Simulation summary

* spinel NiCr<sub>2</sub>O<sub>4</sub> (space group No. 227): r²SCAN+U spin magnetic moment of Ni 1.66 μB, spin magnetic moment of Cr 2.45 μB; vs experimental value: NiCr2O4 (Fddd): ordered moment = 1.83 μB (for Ni, 2 K, neutron powder diffraction), ordered moment = 1.49 μB (for Cr, 2 K, neutron powder diffraction)